| Crystal | Symmetry | Theory | Remark | Result | experimental value |
|---|---|---|---|---|---|
| SnSi$_{2}$O$_{6}$ | C2/c | r2SCAN | - | bulk modulus 109 GPa | - |
| Er$_{2}$OS$_{2}$ | P2$_{1}$/c | r2SCAN | - | mean Bader charge (Er) 2.06 e; mean Bader charge (O) -1.42 e; mean Bader charge (S) -1.35 e | - |
| Cs$_{3}$Tl$_{3}$SrBr$_{8}$ | R$\bar{3}$m | r²SCAN+rVV10 | - | volume 43.1 Å³/atom | - |
| SrCu$_{3}$Cr$_{4}$O$_{12}$ | Im$\bar{3}$ | r²SCAN+U | - | elastic constant (C11) 407 GPa; elastic constant (C12) 129 GPa; elastic constant (C44) 113 GPa | - |
| SbF3 | Pnma | r²SCAN+rVV10 | - | distance to the next valence band 0.00 eV | - |
| Sr$_{2}$Ag$_{4}$InSn$_{3}$ | P$\bar{4}$m2 | r2SCAN | - | width of hyperbolic range 0.00 eV; mean interband ε2 from 800 to 2500 nm 28 | - |
| Li2Dy2HfS6 | C2/m | HSE06 | 4f levels left out | calculated band gap 2.67 eV | - |
| Sc$_{5}$Pt$_{6}$Sn | Immm | r2SCAN | - | plasma frequency 4.39 eV; rms Fermi velocity 5.24 ×10⁵ m/s; resistivity times mean free path 14.1 ×10⁻¹⁶ Ω m²; lowest plasma frequency 3.60 eV; highest plasma frequency 5.58 eV; resistivity times mean free path along best axis 9.58 ×10⁻¹⁶ Ω m² | - |
| KTl$_{3}$Zn$_{2}$F$_{8}$ | P$\bar{3}$m1 | r2SCAN | - | mean electron mass 0.62 m_e | - |
| Sr$_{2}$Cu$_{3}$AuAs$_{4}$ | P$\bar{4}$m2 | r2SCAN | - | mean Bader charge (Sr) 1.43 e; mean Bader charge (Cu) 0.09 e; mean Bader charge (Au) -0.50 e; mean Bader charge (As) -0.66 e | - |
| K$_{2}$HfBr$_{4}$Cl$_{2}$ | C2/m | r²SCAN+rVV10 | - | electron mass (along b) 0.98 m_e; electron mass (along c) 1.5 m_e | - |
| BiCdO$_{2}$I | P2$_{1}$/m | r²SCAN+rVV10 | - | distance to the next valence band 0.25 eV | - |
| La11Mg9Pd4 | Cmmm | r2SCAN | - | field gradient Vzz (Pd) 10.4 ×10²¹ V/m²; field gradient's asymmetry (Pd) 0.40; quadrupole coupling size (Pd) 166 MHz; highest NQR line (Pd) 48.5 MHz | - |
| iron(III) tantalate (FeTaO$_{4}$) | Cmmm | r²SCAN+U | - | mean Bader basin volume (Fe) 7.6 Å³; mean Bader basin volume (Ta) 9.0 Å³; mean Bader basin volume (O) 12.6 Å³ | - |
| Na$_{2}$Mn$_{2}$OSe$_{2}$ | I4/mmm | r2SCAN | - | field gradient Vzz (Na) -0.31 ×10²¹ V/m²; field gradient's asymmetry (Na) 0.00; quadrupole coupling size (Na) 0.782 MHz; highest NQR line (Na) 0.391 MHz; field gradient Vzz (Mn) -7.14 ×10²¹ V/m²; field gradient's asymmetry (Mn) 0.06 | - |
| ScNiCuSn | F$\bar{4}$3m | r2SCAN | - | elastic constant (C11) 162 GPa; elastic constant (C12) 110 GPa; elastic constant (C44) 77.8 GPa | - |
| BaMn(PO$_{4}$)ClF | P2$_{1}$/c | r²SCAN+U | - | electrons per atom (filled shells, O 2p) 5.1; band centre from the valence band top (filled shells, O 2p) -3.57 eV; electrons per atom (filled shells, Cl 3p) 5.7; band centre from the valence band top (filled shells, Cl 3p) -1.38 eV; electrons per atom (filled shells, F 2p) 5.8; band centre from the valence band top (filled shells, F 2p) -2.82 eV | - |
| NiTeO4 | Imma | r²SCAN+U+rVV10 | - | volume 13.3 Å³/atom | - |
| Au$_{6}$Zn$_{2}$In | C2/m | r2SCAN | - | field gradient Vzz (Zn) 3.73 ×10²¹ V/m²; field gradient's asymmetry (Zn) 0.10; quadrupole coupling size (Zn) 11.0 MHz; highest NQR line (Zn) 3.29 MHz; field gradient Vzz (In) -12.1 ×10²¹ V/m²; field gradient's asymmetry (In) 0.27 | - |
| dhcp copper | - | r2SCAN | metallic, and in good metals electrons carry most of the heat | electronic thermal conductivity by Wiedemann Franz at 300 K 370 W/(m K); bulk over shear modulus 2.93; longitudinal sound speed 5.08 km/s; transverse sound speed 2.46 km/s; mean sound speed 2.76 km/s; Debye temperature 365 K; minimum lattice thermal conductivity 1.1 W/(m K) | Cu (Fm-3m): longitudinal speed of sound = 5 km/s (298 K), transverse speed of sound = 2.325 km/s (polycrystal, 295 K), mean speed of sound = 2.612 km/s (Debye average of CRC Handbook measured speeds); Cu (fcc, Fm-3m): Debye temperature = 320 K (298 K, calorimetric) |
| LaPd6In6 | Immm | r2SCAN | - | colour CIELAB (L*) 81; colour CIELAB (a*) -2; colour CIELAB (b*) 7; colour CIELAB (C*) 7 | - |
| Sc$_{6}$Zn$_{23}$Si | Fm$\bar{3}$m | r2SCAN | - | field gradient Vzz (Sc) 0.12 ×10²¹ V/m²; field gradient's asymmetry (Sc) 0.00; quadrupole coupling size (Sc) 0.641 MHz; highest NQR line (Sc) 0.137 MHz; field gradient Vzz (Si) 0.00 ×10²¹ V/m² | - |
| Li$_{2}$ThCl$_{8}$ | C2/m | r²SCAN+rVV10 | - | electron mass within layers 2.0 m_e; electron density of states mass 9.0 m_e; effective density of conduction states at 300 K 6.7e+20 per cm³; distance to the next conduction band 2.02 eV; hole mass 3.0 m_e; hole mass within layers 2.6 m_e | - |
| RbBiMnCl$_{6}$ | P$\bar{3}$1c | r²SCAN+U+rVV10 | - | volume 31.5 Å³/atom | - |